First-principles data

Crystal; Symmetry; Functional; Volume per atom [Å3/atom]; observed
zinc-blende HgSe; F-43m; PBE; 30.8; volume = 28.07 Å³/atom (diffraction)
In2YN3; Cmcm; r²SCAN; 15.5; -
Pt8GeSi3; Pm; PBE; 15.2; -
antiferrodistortive TiSrO3; -; SevenNet-0 (machine-learned potential); 12.3; volume = 11.84 Å³/atom (diffraction)